DFT results

1. Nb4AsP3 (C2), -2% uniaxial strain along [010]: DFT-PBE volume per atom 16 Å3/atom
2. V6AlSb (Pm-3): DFT-PBE enthalpy of formation -0.2 eV per atom
3. PdAuBi8 (C222): DFT-PBE near-Fermi-level density of states (DOS, window half-width ≈ 0.2 eV) 0.557 states/eV per atom
4. NiB (Cmcm), -0.75% uniaxial strain along [001]: DFT-PBEsol near-Fermi-level density of states (DOS, window half-width ≈ 0.2 eV) 0.280 states/eV per atom, average band velocity magnitude at EF 4.759 10⁵ m/s, energy relative to the unstrained structure 0.401 meV/atom, stress along the uniaxial loading direction (positive for tension) -2.073 GPa
5. HfSnO4 (Cmmm): DFT-PBEsol polycrystalline shear modulus in the Voigt-Reuss-Hill approximation 97.05 GPa, aggregate Young's modulus Y (VRH) 252.1 GPa
6. GeSi3 (P3m1): DFT-PBEsol lowest optical phonon frequency at Γ (imaginary shown as negative) 65.52 cm-1
7. TiIrCo2 (P4/mmm), +0.5% biaxial strain in the (110) plane: DFT-PBEsol near-Fermi-level density of states (DOS, window half-width ≈ 0.2 eV) 1.089 states/eV per atom, average band velocity magnitude at EF 3.031 10⁵ m/s, energy relative to the unstrained structure 0.870 meV/atom, mean biaxial stress (tension positive) 2.599 GPa
8. FeLa2BiO6 (R-3): PBE+U largest local magnetic moment (spin contribution) 4.337 μ_B
9. hexagonal close-packed nickel: DFT-PBEsol volume per atom 10 Å3/atom; vs expt.: Ni (Fm-3m): volume = 10.94 Å³/atom (diffraction)
10. In6P5As (P3m1): DFT-r2SCAN hole conductivity effective mass (directional harmonic mean) 0.176 mₑ
11. HZO (HfZrO4) (P-4m2), +3% biaxial strain in the (100) plane, other dimensions held: DFT-HSE06 calculated min. direct gap 5.882 eV
12. Na3VS2O9 (P21/m): PBE+U volume per atom 13 Å3/atom
13. Cu2MnPbS4 (I-42m): DFT-PBEsol ρ_calc 5.358 g cm⁻³, avg. NN distance rNN 2.297 Å, unit-cell edge length a 5.567 Å, c-axis length 10.35 Å, mean distance between the lead site and the 4 closest atoms 2.722 Å
14. InScAl2N4 (P3m1): DFT (LDA) electron effective mass m* 0.27 mₑ
15. tungsten disulfide (WS2) (P42/mnm): DFT (LDA) enthalpy of formation -0.6 eV per atom; vs expt.: WS2 (hexagonal, P63/mmc): formation enthalpy = -259.4 kJ/mol (298 K)
16. half-Heusler HfNiSi, -1.5% biaxial strain in the (001) plane: DFT (LDA) hole conductivity effective mass (directional harmonic mean) 0.704 mₑ
17. GeSi2N4 (Cc): mBJ electron effective mass m* 0.43 mₑ
18. TaW2Nb2 (I4/mmm): MACE-MPA-0 (machine-learned potential) elastic constant C44 39.00 GPa
19. In3GaPAs3 (R3m), -3% uniaxial strain along [11-20]: PW91 volume per atom 27 Å3/atom
20. Fe3CoTe4 (P-4m2), +3% biaxial strain in the (001) plane, other dimensions held: rev-vdW-DF2 avg. NN distance rNN 2.539 Å, minimum distance from Te to its nearest neighbors 2.479 Å, d_max from Te to its first coordination shell 2.599 Å
21. copper (Cu): DFT-PBE elastic constant C44 74.13 GPa, Voigt-Reuss-Hill Poisson ratio ν_VRH 0.340, polycrystalline longitudinal elastic wave velocity vl 4.780 km/s, aggregate shear-wave velocity VS 2.351 km/s, elastic Debye temperature θD 341.5 K; vs expt.: C44 = 75.4 GPa (cubic, single crystal, 298 K), Poisson's ratio = 0.35 (fcc, 293 K), longitudinal speed of sound = 5.01 km/s (298 K), transverse speed of sound = 2250 m/s (polycrystal, ultrasonic), Debye temperature = 310 K (fcc, approximate, temperature dependent)
22. InAlGa2O6 (Cm): MACE-MPA-0 (machine-learned potential) volume per atom 12 Å3/atom
23. In3GaP2As2 (Amm2), at 1 GPa: DFT-PBEsol d_max from P to its first coordination shell 2.541 Å, ΔV/V0 -1.492 %
24. YInAlN3 (P4mm), at 12 GPa: DFT-PBEsol calculated energy band gap 0.0 eV
25. Cd3Hg3SSe5 (P3m1): optB88-vdW volume per atom 30 Å3/atom
26. In6TeSSe4, sheet, +0.8% uniaxial strain in its plane, at right angles to a shortest lattice vector: HSE06@PBE calculated min. direct gap 2.113 eV
27. ZnSiS3 (Cc), -1.5% uniaxial strain along [001]: DFT-PBE (remark: doubtful) hole conductivity effective mass (directional harmonic mean) 1.390 mₑ
28. TaN (P63/mmc): DFT-PBE volume per atom 11 Å3/atom; vs expt.: volume = 9.89 Å³/atom (diffraction)
29. InAu3O2 (Pmma): DFT-PBE (remark: without LO-TO splitting) highest-frequency Γ mode without LO–TO splitting 520 cm-1
30. MgLi (R-3m): DFT-PBE enthalpy of formation 0.0 eV per atom
31. BaTiSi3O9 (P-6c2), +1% biaxial strain in the (10-10) plane: DFT-PBEsol volume per atom 14 Å3/atom; vs expt.: unstrained BaTiSi3O9 (P-6c2): volume = 13.31 Å³/atom (diffraction)
32. Ba2SbTaO6 (P4/mmm), at 8 GPa: PW91 (remark: doubtful) near-Fermi-level density of states (DOS, window half-width ≈ 0.2 eV) 0.130 states/eV per atom